At the HISS level, cubic perovskite SrFeO3 (Pm-3m) (+4.5% uniaxial strain along [001]) shows a volume of 11.4 Å³ per atom.
Experiment gives unstrained Mn3Ge (hexagonal, breathing kagome, P63/mmc) an ordered moment of 2.2 μB (for Mn, 10 K, polarized neutron diffraction). According to DFT-PBEsol, hexagonal Mn3Ge (P63/mmc) (+2.4% biaxial strain in the (0001) plane, other dimensions held) has a density of states within about 0.2 eV of the Fermi level of 1.211 states/eV per atom, a spin polarisation near the Fermi level of 36.95 %, a largest spin moment on one atom of 1.579 μB, an energy relative to the unstrained cell of 18.77 meV/atom and a mean in-plane stress, positive in tension of 10.64 GPa.
At the DFT (r2SCAN) level, Ca2ZnO3 (P21/m) (remark: doubtful) shows a hole mass (harmonic mean over directions) of 1.096 m_e.
At the PBEsol+SOC level, tetragonal MnV4W (I-4m2) shows a density of states within about 0.4 eV of the Fermi level of 0.939 states/eV per atom, a largest spin moment on one atom of 2.631 μB and a largest orbital moment on one atom, in size of 0.038 μB.
At the hybrid DFT (HSE06) level, rhombohedral Cl6Cu2InTl (R-3) shows a computed band gap of 2.82 eV.
At the MACE-MPA-0 (machine-learned potential) level, hexagonal CdCo3Ge2 (P6/mmm) shows a formation energy of -0.09 eV per atom.
In the lab, Cl6Cs2Hf (Fm-3m) shows an optical gap of 5.6 eV (powder, photoluminescence excitation maximum of the intrinsic 375 nm emission). At the B3PW91 level, vacancy-ordered double perovskite Cl6Cs2Hf shows a computed band gap of 5.89 eV.
At the DFT-PBEsol level, rhombohedral F6GaV (R-3) shows a volume of 12.2 Å³ per atom.
At the DFT-PBEsol level, Mo6AgNi (Pm-3) shows a computed band gap of 0.00 eV.
At the hybrid DFT (HSE06) level, KInO2 (P63/mmc) (+2% biaxial strain in the (11-20) plane, other dimensions held) shows a computed smallest direct gap of 3.536 eV, an energy relative to the unstrained cell of 7.811 meV/atom and a mean in-plane stress, positive in tension of 4.111 GPa.
According to SevenNet-l3i5 (machine-learned potential), tetragonal Ni2RhTa (P4/mmm) has a formation energy of -0.42 eV per atom.
According to DFT-PBEsol, cubic O8SnZn6 (Fm-3m) has a bulk modulus of 153 GPa.
According to hybrid DFT (HSE06), Pd2P (Fm-3m) (on the lattice of Cu2P) has a computed band gap of 0.00 eV.
According to DFT (r2SCAN), Cs3F2Br (P-3m1) (-1.5% biaxial strain in the (10-10) plane) has a computed band gap of 4.88 eV.
According to hybrid DFT (HSE06), tetragonal Be4CdTe5 (I-4m2) has a computed band gap of 2.52 eV.
According to HSE03, orthorhombic AuInNiPd (Pmmm) has a lowest optical phonon at the zone centre (negative if imaginary) of 89.66 cm⁻¹.
At the DFT-PBEsol level, tetragonal Hf2Nb2Zn (I4/mmm) (remark: without LO-TO splitting) shows a highest zone-center phonon frequency of 223 cm⁻¹.
According to DFT-PBEsol, AgCuSn (Amm2) has a lowest optical phonon at the zone centre (negative if imaginary) of 23.12 cm⁻¹.
At the DFT (r2SCAN) level, monoclinic MoZr2 (C2/m) (in the unit cell of Ti2Mo) shows a resistivity at 300 K of 27.2 μΩ cm.
At the DFT (LDA) level, Ta10SiGe (C2/m) shows a density of states within about 0.4 eV of the Fermi level of 0.821 states/eV per atom.
At the DFT (r2SCAN) level, hexagonal CuLaNiSi (P-6m2) (in the unit cell of SrNiCuSi) shows a resistivity at 300 K of 56.1 μΩ cm.
According to PET-MAD-S 1.6+D3(BJ) (machine-learned potential), monoclinic Br8MgPb2Zn (C2/m) has a lowest optical phonon at the zone centre (negative if imaginary) of 31.08 cm⁻¹.
According to HSE12+SOC, Ag2HgSiS2Te2 (Fmm2) has a volume of 27.3 Å³ per atom.
According to r²SCAN+D3(BJ)-ATM, Na2LiRhH6 (P-3m1) has a formation energy of -0.45 eV per atom.
According to DFT-PBEsol, rhombohedral CuLaO3 (R-3c) (ε_[11-20] = +2.4%, uniaxial) has a lowest optical phonon at the zone centre (negative if imaginary) of 89.55 cm⁻¹.
At the WC level, HfAuCu4 (F-43m) shows a volume of 13.3 Å³ per atom.
At the DFT (r2SCAN) level, rhombohedral AlGaIn3N5 (R3m) (under biaxial strain of +3% in the (10-10) plane, other dimensions fixed) (remark: without LO-TO splitting) shows a highest zone-center phonon frequency of 719 cm⁻¹.
According to DFT (r2SCAN), tetragonal AlGeNi5 (P4/mmm) has a volume of 12.0 Å³ per atom.
According to hybrid DFT (HSE06), monoclinic AlGaIn2P3Sb (Pm) (remark: doubtful: it includes the strain energy of another functional's geometry) has an energy of mixing from Ga3AlSbP3 and In3AlSbP3 in the Pm structure of -22.38 meV/atom.
At the HISS level, orthorhombic BeP2Si (Pna2_1) shows a computed band gap of 2.21 eV.
According to DFT-PBEsol, trigonal In3Na3S5Se (P31m) (at 2 gigapascals) (remark: without LO-TO splitting) has a highest zone-center phonon frequency of 284 cm⁻¹.
At the rigid-ion Morse (force field) level, ilmenite-type CaO3Sn (ε_[11-20] = -3%, uniaxial) (remark: without LO-TO splitting) shows a highest zone-center phonon frequency of 743 cm⁻¹.